When YHBrI (space group R3m) is calculated with DFT-LDA, the wavenumber of the lowest-lying optical phonon at the Brillouin zone centre (negative if imaginary) is 93.38 cm-1.

We ran optPBE-vdW on rhombohedral AlRuCl6 (space group R-3m) (+2% uniaxial strain parallel to [0001]) (remark: not the ground state) and found that its cell volume per atom is 30.4 Å3/atom.

When K2NaZnF6 (space group I4/m) is calculated with PET-MAD-S 1.6 (machine-learned potential) (remark: doubtful), the bulk modulus B0 is 49 GPa.

We ran HSE on rhombohedral Au3Li2NaC6 (space group R32) and found that its theoretical band gap is 2.31 eV.

When CeOBr (space group P4/nmm) is calculated with PBEsol+U (remark: doubtful: the run may have ended in a false, metastable or unconverged electronic or spin state), the wavenumber of the lowest-lying optical phonon at the Brillouin zone centre (negative if imaginary) is 76.38 cm-1.

We ran r²SCAN on monoclinic ZrLi2Na2O4 (space group C2/m) and found that its average nearest-neighbor distance at the 6-coordinate Zr site is 2.124 angstrom.

When rhombohedral LaBr2 (space group R3m) (biaxially strained by +2.4% in the (0001) plane, cell otherwise fixed) is calculated with HSE06+D3(BJ), the wavenumber of the lowest-lying optical phonon at the Brillouin zone centre (negative if imaginary) is -100.5 cm-1.

When tetragonal AgLa5 (space group P4/mmm) (biaxially strained by +3% in the (110) plane) is calculated with MS-B86bl, the DOS within ~0.2 eV of EF is 1.563 states/eV per atom, the strain energy per atom is 5.845 meV/atom and the half-trace of the in-plane stress tensor (compression negative) is 1.002 GPa.

We ran GGA-PBEsol on monoclinic AlAg3La2 (space group Cm) and found that its DOS within ~0.2 eV of EF is 0.753 states/eV per atom, its polycrystalline shear modulus in the Voigt-Reuss-Hill approximation is 19.82 GPa, its Young's modulus E in the Hill approximation is 54.24 GPa, its polarization-averaged intraband plasma energy is 2.809 eV, its mean ρ0 × λ over crystal directions is 22.07 10⁻¹⁶ Ω m² and its Poisson's ratio νH in the Hill approximation is 0.368.

When cubic AlIn7As8 (space group F-43m) is calculated with evGW@r2SCAN, the theoretical minimum direct band gap is 0.630 eV.

We ran optB88-vdW on orthorhombic GaSc2YN4 (space group Pmm2) (remark: doubtful: it includes the strain energy of another functional's geometry) and found that its heat of formation is -1.50 eV/atom.

We ran HSE on Pd2B (space group C2/m) and found that its DOS within ~0.2 eV of EF is 0.284 states/eV per atom.

We ran PBEsol+DMFT on rhombohedral Co3Ni2 (space group R-3m) and found that its theoretical band gap is 0.00 eV.

When Hg2SSe (space group P3m1) is calculated with r²SCAN, the energy difference ΔE with respect to the I-42d phase is 7.80 meV/atom.

We ran PET-MAD-S 1.6 (machine-learned potential) on trigonal Mg5CaSb4 (space group P-3m1) and found that its polycrystalline shear modulus in the Voigt-Reuss-Hill approximation is 20.68 GPa, its Young's modulus E in the Hill approximation is 53.34 GPa, its elastic stiffness constant C11 is 75.14 GPa, its elastic stiffness constant C12 is 36.79 GPa, its elastic stiffness constant C13 is 21.11 GPa and its elastic stiffness constant C33 is 73.56 GPa.

When tetragonal CuPdTi2 (space group P4/mmm) (at the lattice parameters of Sc2PdCu) is calculated with HSE (remark: doubtful), the wavenumber of the lowest-lying optical phonon at the Brillouin zone centre (negative if imaginary) is 31.09 cm-1.

We ran PET-OMat-S (machine-learned potential) on Al2MgO4 spinel (-3% uniaxial strain parallel to [111]) and found that its average κL at 300 K is 32.40 W/m-K, its κL (⊥ c, 300 K) is 31.49 W/m-K, its lattice thermal conductivity in the c direction at 300 K is 34.22 W/m-K and its directionally averaged lattice thermal conductivity at 300 K without isotope scattering is 32.81 W/m-K. In the lab, unstrained Al2MgO4 (spinel, Fd-3m) shows a thermal conductivity of 15.1 W/(m K) (ceramic) and a thermal conductivity of 14.6 W/(m K) (298 K).

When orthorhombic Zn4S3Se (space group Pmm2) is calculated with r²SCAN, the cell volume per atom is 20.3 Å3/atom.

We ran HSE on ScTaB4 (space group P6/mmm) and found that its theoretical band gap is 0.00 eV.

When β-HfMo2O8 (space group C2/c) (-2% biaxial strain in the (001) plane) is calculated with r²SCAN (remark: without LO-TO splitting), the highest Γ-point phonon frequency is 1027 cm-1.

When Rb2Na2HgAs2 (space group R-3m) is calculated with PBEsol+SOC, the Debye temperature ΘD from the average sound velocity is 100.3 K.

We ran r2SCAN+D3(BJ) on Mo3S3Se2Te (space group Cm) (+1.5% biaxial strain in the (001) plane, other dimensions held) and found that its strain energy per atom is 6.605 meV/atom and its half-trace of the in-plane stress tensor (compression negative) is 3.408 GPa.

We ran HSE on monoclinic Pt3NiLa4Si4 (space group C2) and found that its theoretical band gap is 0.00 eV.

When InGa2P3 (space group P63mc) is calculated with N12, the heat of formation is -0.32 eV/atom.

When tetragonal Sc4SiSe3 (space group I4/mmm) (-2% uniaxial strain parallel to [100]) is calculated with GGA-PBEsol, the DOS within ~0.2 eV of EF is 0.393 states/eV per atom, the strain energy per atom is 5.545 meV/atom and the axial stress under uniaxial loading (tensile positive) is -4.743 GPa.

We ran GGA-PBEsol on D019 Ir3Mo and found that its cell volume per atom is 14.2 Å3/atom. Experimentally, Ir3Mo (P63/mmc) has a volume of 14.29 Å³/atom (diffraction).

We ran HSE06+D3(BJ) on orthorhombic Zr2TeSe (space group Imma) and found that its heat of formation is -1.28 eV/atom.

When hexagonal W3Ti2N5 (space group P-6m2) is calculated with r²SCAN, the ρph(300 K) in the ab plane is 40.72 uOhm cm, the c-axis ρe-ph at 300 K is 73.14 uOhm cm, the dimensionless electron–phonon coupling λel-ph is 0.419 and the electronic mean free path ℓ at 300 K is 5.590 nm.

When palmierite-type V2Ba3O8 is calculated with revPBE0, the theoretical band gap is 6.28 eV. In experiments on V2Ba3O8 (R-3m), the optical gap is 4.0 eV (rhombohedral, fundamental absorption boundary, optical absorption).

We ran GGA-PBEsol on orthorhombic ZnW2Ti3 (space group Cmmm) and found that its longitudinal wave velocity of the polycrystalline aggregate is 4.901 km s⁻¹, its polycrystalline transverse sound velocity is 2.414 km s⁻¹ and its Debye temperature ΘD from the average sound velocity is 324.8 K.

When tetragonal Mn3VNb2 (space group P4/mmm) is calculated with r²SCAN (remark: without LO-TO splitting), the highest Γ-point phonon frequency is 344 cm-1.

When trigonal BeSe (space group P-3m1) is calculated with PET-MAD-S 1.6+D3(BJ) (machine-learned potential), the average κL at 300 K is 37.12 W/m-K, the κL (⊥ c, 300 K) is 54.32 W/m-K, the lattice thermal conductivity in the c direction at 300 K is 2.724 W/m-K and the directionally averaged lattice thermal conductivity at 300 K without isotope scattering is 43.59 W/m-K.